Simulation summary

Formula	Space group	Case	experimental value	Functional	Remark	Result
Ga2BAs3	#36	-	-	hybrid DFT (HSE06)	-	calculated bandgap 1.07 eV
AgCdCO3H	#187	-	-	DFT (PBEsol)	without LO-TO splitting	highest-frequency Γ mode without LO–TO splitting 1717 1/cm
Cs2PbTe2	#72	-	-	PET-MAD-S 1.6 (machine-learned potential)	-	formation energy per atom -1.00 eV/atom
La3ZnO	#221	-	-	hybrid DFT (HSE06)	doubtful: it includes the strain energy of another functional's geometry	formation energy per atom -1.31 eV/atom
ZnAl2Se2S2	#81	-	-	TASK	-	calculated bandgap 4.15 eV
Ca2HfSnPN3	#6	-	-	MS-PBEl	doubtful: it includes the strain energy of another functional's geometry	formation energy per atom -0.71 eV/atom
FeAlSe3	#36	-	-	SevenNet-l3i5 (machine-learned potential)	doubtful: it relaxed to a cell whose proportions differ from the given one's by over 8%	formation energy per atom -0.42 eV/atom
CoIrNiSi6	#156	-	-	DFT (r2SCAN)	-	calculated bandgap 0.00 eV
Cd3SnSe2Te2	#99	fixed Pb3SnSe2Te2 cell	-	DFT (r2SCAN)	-	avg. NN distance rNN 2.801 Å; mean Cd-site bond distance (CN = 6) 3.149 Å
InAl3N4	#6	+3% biaxial strain parallel to (001)	-	HSE06@PBE	-	calculated bandgap 3.15 eV
Ba4NiSbO8	#65	-	-	DFT (PBEsol)	-	net magnetization 0.07 μ_B/atom
skippenite (Bi2Se2Te)	-	+3% biaxial strain parallel to (11-20)	unstrained Bi2Se2Te (R-3m): volume 29.43 Å³/atom (diffraction)	r²SCAN+D3(BJ)	-	atomic volume 32.2 Å^3/atom
MgSi2O5	#63	-	-	MACE-MPA-0 (machine-learned potential)	-	GH 81.79 GPa; E_VRH 208.8 GPa; Poisson's ratio from the Hill-averaged bulk and shear moduli 0.276; vL (polycrystal) 8.831 km s⁻¹; vt (polycrystal) 4.910 km s⁻¹; elastic Debye temperature θD 760.3 K
InGaMgO4	#160	-	-	optB88-vdW	-	calculated direct band gap 1.959 eV
Sr5N2SeS	#8	-	-	hybrid DFT (HSE06)	-	formation energy per atom -1.23 eV/atom
DyCuNiGe2	#119	-	-	DFT (PBEsol)	-	atomic volume 16.0 Å^3/atom
Sr5CaAl4	#123	-	-	PET-OMat-S (machine-learned potential)	-	bulk modulus B0 22 GPa
C4H16Cl4FeN2	#14	under 2 GPa	-	r²SCAN+D3(BJ)	-	lattice constant a 7.438 Å; cell length b 10.65 Å; cell length c 14.81 Å; theoretical density 1.821 g/cm^3; avg. NN distance rNN 1.278 Å; shortest Fe–neighbor distance in the first coordination shell 2.257 Å
Pb4SSeTe2	I4/mmm	-	-	DFT (PBEsol)	-	energy per atom referenced to the P4/mmm atomic arrangement -14.78 meV atom⁻¹
Mn2PbAl	#123	-	-	MACE-MPA-0 (machine-learned potential)	doubtful: it relaxed to a cell whose proportions differ from the given one's by over 8%	atomic volume 17.6 Å^3/atom
MnGeI4	C2/m	-	-	rVV10	-	bulk modulus B0 20 GPa
SnTiH6	#225	-	-	rSCAN	-	formation energy per atom 0.32 eV/atom
PbGeBr4	C2	-	-	DFT (LDA)	doubtful	atomic volume 29.8 Å^3/atom
V2ReS6	#8	-	-	rVV10	-	bulk modulus B0 56 GPa
9R copper	-	-	Cu (Fm-3m): band gap 0 eV (a metal, no gap)	DFT (PBEsol)	-	calculated bandgap 0.00 eV
Mg3La4Ge	#123	+1.5% biaxial strain parallel to (110)	-	HSE12s	-	calculated bandgap 0.00 eV
LaLuNi4Ga2	P-6m2	-	-	HSE12s	without LO-TO splitting	highest-frequency Γ mode without LO–TO splitting 233 1/cm
VRuCoNi	#47	fixed VRuCoPt cell	-	PBEsol+SOC	-	density of electronic states g(E) within roughly 0.2 eV on either side of the Fermi level 1.016 states/eV per atom; maximum spin magnetic moment on a single atom 1.185 μ_B; largest single-atom μ_orb (magnitude) 0.069 μ_B
tantalum diselenide	#42	-2% biaxial strain parallel to (010)	unstrained TaSe2 (P63/mmc): volume 21.67 Å³/atom (diffraction)	rVV10	-	atomic volume 22.4 Å^3/atom
Pd5Mg	#189	-	-	DFT (PBEsol)	-	density of electronic states g(E) within roughly 0.2 eV on either side of the Fermi level 1.238 states/eV per atom; GH 53.59 GPa; E_VRH 145.2 GPa; elastic stiffness constant C11 243.1 GPa; elastic stiffness constant C12 137.4 GPa; elastic stiffness constant C13 119.2 GPa
As2S2Se	#71	-	-	DFT (r2SCAN)	-	formation energy per atom 0.03 eV/atom
RuNi3Pt2	P3m1	-	-	GAM	doubtful: it includes the strain energy of another functional's geometry	formation energy per atom 0.13 eV/atom